Compound; Symmetry; experimental value; Functional; Result
β-Ag2Te; P21/c; a = 8.162, b = 4.467, c = 8.973 Å (monoclinic beta phase, P21/c setting, on the paper's own axes); r²SCANh; "a 8.025 angstrom; lattice constant b 4.500 angstrom; lattice constant c 9.050 angstrom; β 121.89 deg"
scheelite-type calcium molybdate; -; a = 5.23, c = 11.44 Å; PBE0; "a 5.237 angstrom; lattice constant c 11.452 angstrom"
CaFe4Sb12; Im-3; a = 9.171 Å (skutterudite); PBE+U; a 9.493 angstrom
Rh₂Si; Pnma, no. 62; a = 5.41, b = 3.93, c = 7.38 Å (X-ray diffraction, on the paper's own axes); SCAN; "a 5.399 angstrom; lattice constant b 3.901 angstrom; lattice constant c 7.356 angstrom"
1T-SnSe2; P-3m1; a = 3.811, c = 6.141 Å (diffraction); r²SCAN0; "a 3.810 angstrom; lattice constant c 6.567 angstrom"
1T-platinum disulfide; P3̄m1, no. 164; a = 3.543, c = 5.039 Å (Cd(OH)2 type, 293 K, X-ray powder diffraction); DFT-r2SCAN; "a 3.548 angstrom; lattice constant c 5.617 angstrom"
A15 trivanadium silicide; Pm3̄n, no. 223; a = 4.718 Å (beta-tungsten type, single crystal, cubic phase, low temperature above 21 K transformation, x-ray diffraction); revPBE; a 4.725 angstrom
aluminate sodalite Al₆Ca₄O₁₆W; I4̄3m, no. 217; a = 9.29 Å (diffraction); vdW-DF-cx; a 9.384 angstrom
hcp lutetium; -; a = 3.516, c = 5.57 Å (hcp); DFT (LDA); "a 3.384 angstrom; lattice constant c 5.240 angstrom"
YLF; I4₁/a, no. 88; a = 5.175, c = 10.74 Å (scheelite type); r²SCAN+rVV10; "a 5.132 angstrom; lattice constant c 10.703 angstrom"
NaO₆ScSe₂; Pnma, no. 62; a = 12.807, b = 5.465, c = 8.141 Å (298 K, diffraction, on the paper's own axes); vdW-DF-cx; "a 12.643 angstrom; lattice constant b 5.525 angstrom; lattice constant c 8.162 angstrom"
ferruccite (sodium tetrafluoroborate); Cmcm, no. 63; a = 6.842, b = 6.272, c = 6.795 Å (293 K, synchrotron powder XRD, on the paper's own axes); HSE06+D3; "a 6.772 angstrom; lattice constant b 6.141 angstrom; lattice constant c 6.773 angstrom"
MgSe₄SnSr; Fdd2, no. 43; a = 21.76, b = 21.858, c = 13.406 Å (293 K, diffraction, on the paper's own axes); HSE06+D3; "a 21.409 angstrom; lattice constant b 21.537 angstrom; lattice constant c 13.258 angstrom"
stannite-type copper cadmium tin selenide; -; a = 5.832 Å (tetragonal); optB86b-vdW; "a 5.870 angstrom; lattice constant c 11.509 angstrom"
K₄Si₂₃ clathrate; -; a = 10.3 Å (diffraction); HSE06+D3; a 10.151 angstrom
Mn3B4; Immm; a = 2.96, b = 3.032, c = 12.86 Å (diffraction, on the paper's own axes); PBE+D3; "a 2.931 angstrom; lattice constant b 2.948 angstrom; lattice constant c 12.563 angstrom"
xenotime thulium phosphate; -; a = 6.829, c = 5.98 Å (diffraction); vdW-DF2; "a 6.936 angstrom; lattice constant c 6.106 angstrom"
alpha-cadmium phosphide; P4₂/nmc, no. 137; a = 8.76, c = 12.31 Å (tetragonal); vdW-DF3-opt2; "a 8.778 angstrom; lattice constant c 12.328 angstrom"
β-B₂HfO₅; -; a = 4.384, b = 6.905, c = 8.973 Å (X-ray diffraction, on the paper's own axes); MS2; "a 4.372 angstrom; lattice constant b 6.892 angstrom; lattice constant c 8.945 angstrom; β 90.74 deg"
N₃PZn₂; Cmc2₁, no. 36; a = 9.418, b = 5.44, c = 4.948 Å (powder X-ray diffraction, on the paper's own axes); r²SCAN+D3; "a 9.294 angstrom; lattice constant b 5.427 angstrom; lattice constant c 4.913 angstrom"
CaC2; I4/mmm; a = 3.88 Å; BEEF-vdW; "a 3.921 angstrom; lattice constant c 6.412 angstrom"
trinickel boride; Pnma, no. 62; a = 5.222, b = 6.617, c = 4.392 Å (293 K, diffraction, on the paper's own axes); rev-vdW-DF2; "a 5.155 angstrom; lattice constant b 6.607 angstrom; lattice constant c 4.380 angstrom"
rock salt potassium hydride; -; a = 5.7 Å (B1); B3LYP; a 5.708 angstrom
Pt₂Tm; Fd3̄m, no. 227; a = 7.556 Å (diffraction); DFT-PBE; a 7.643 angstrom
hcp hafnium; P6₃/mmc, no. 194; a = 3.2, c = 5.07 Å (hcp, 298 K); vdW-DF2; "a 3.249 angstrom; lattice constant c 5.136 angstrom"
zircon lutetium orthovanadate; -; a = 7, c = 6.21 Å (ZrSiO4 type); DFT-PBEsol; "a 7.018 angstrom; lattice constant c 6.180 angstrom"
cubic Laves phase LaRh₂; -; a = 7.64 Å (experimental value quoted from earlier work); PBE0; a 7.621 angstrom
Lu5Sn3; P63/mcm; -; DFT (LDA); "a 8.546 angstrom; lattice constant c 6.188 angstrom"
FeB-type lanthanum monosilicide; Pnma, no. 62; a = 8.38, b = 3.99, c = 6.02 Å (diffraction, on the paper's own axes); rev-vdW-DF2; "a 8.434 angstrom; lattice constant b 3.990 angstrom; lattice constant c 6.014 angstrom"
SbSeI; Pnma; a = 8.708, b = 4.131, c = 10.422 Å (on the paper's own axes); DFT-HSE06; "a 9.128 angstrom; lattice constant b 4.158 angstrom; lattice constant c 10.994 angstrom"
Th3P4-type La₃Te₄; -; a = 9.628 Å (diffraction); DFT-HSE06; a 9.651 angstrom
rock salt thulium arsenide; Fm3̄m, no. 225; a = 5.711 Å (NaCl type); vdW-DF2; a 5.880 angstrom